Compound & Symmetry & System & experiment & Theory & Remark & Volume [Å³/atom] \\
\hline
intermetallic Ni₂AuGa & P4/mmm, tetragonal & biaxially strained by +2.4% in the (001) plane & - & PET-OMat-S (machine-learned potential) & - & 13.5 \\
Mg₂PbSiBi₄ & I4̄, tetragonal & - & - & HISS & - & 35.4 \\
intermetallic Au₆In & C2/m, monoclinic & - & - & PBEsol & - & 17.5 \\
Al₃NAs₂ & I4̄m2, tetragonal & - & - & r2SCAN & - & 17.7 \\
As₅AlN₃P₃ & P3m1, trigonal & - & - & LDA & doubtful: it relaxed to a cell whose proportions differ from the given one's by over 8% & 18.4 \\
intermetallic MnGa & Cmcm, orthorhombic & - & - & r2SCAN & - & 14.6 \\
CaCo2SiSb & I4mm & - & - & r2SCAN & - & 17.0 \\
YHfPt4Ge2 & P-6m2 & - & - & PET-OMat-S (machine-learned potential) & - & 18.2 \\
magnesium tungsten arsenide (Mg₃WAs₃) & Cmcm, orthorhombic & - & - & HSE12s & - & 19.8 \\
palladium silicide & P4/nmm, tetragonal & - & Pd2Si (P-62m): volume 13.94 Å³/atom (diffraction) & optB86b-vdW & - & 14.7 \\
intermetallic SrAu₂Al₂ & I4/mmm, tetragonal & - & - & MACE-MPA-0 (machine-learned potential) & - & 21.9 \\
intermetallic Zr₆Ag₃Al₂In & Cmmm, orthorhombic & - & - & HSE06 & - & 19.9 \\
potassium copper iridium hydride (K₂CuIrH₆) & P3̄m1, trigonal & - & - & PBEsol & - & 13.6 \\
intermetallic RhZr & Pm3̄m, cubic & - & volume 17.24 Å³/atom (diffraction) & AM05 & - & 17.2 \\
ordered Si₀.₇₅Ge₀.₂₅Cl₂ & Pm, monoclinic & - & - & rVV10 & - & 27.5 \\
intermetallic BaMgGa₃ & I4̄m2, tetragonal & - & - & HSE06 & - & 23.9 \\
intermetallic SrZnPt₂Sn & I4̄m2, tetragonal & - & - & GAM & - & 23.0 \\
titanium platinum silicide (TiPtSi) & F4̄3m, cubic & biaxially strained by +2% in the (110) plane & - & r2SCAN & - & 17.3 \\
barium calcium iron oxide (Ba₃CaFe₂O₉) & P3̄m1, trigonal & - & - & HSE06 & - & 13.1 \\
cubic boron arsenide & F4̄3m, cubic & biaxially strained by +2% in the (110) plane & unstrained BAs (F-43m): volume 13.63 Å³/atom (diffraction) & PET-OMat-S (machine-learned potential) & - & 14.5 \\
Sr₂CAs₂ClBr & Cm, monoclinic & uniaxial strain ε = -1% along [010] & - & SevenNet-0+D3(BJ) (machine-learned potential) & doubtful: it relaxed to a cell whose proportions differ from the given one's by over 8% & 26.8 \\
yttrium cobalt silicide (YCoSi₂) & Cmcm, orthorhombic & - & - & PBEsol & - & 15.7 \\
sodium calcium lanthanum bromide (NaCaLaBr₆) & P3, trigonal & - & - & HSE06 & - & 28.4 \\
ordered NaBr₀.₅Cl₀.₅ & P4/nmm, tetragonal & 2/2 superlattice & - & AM05 & - & 25.3 \\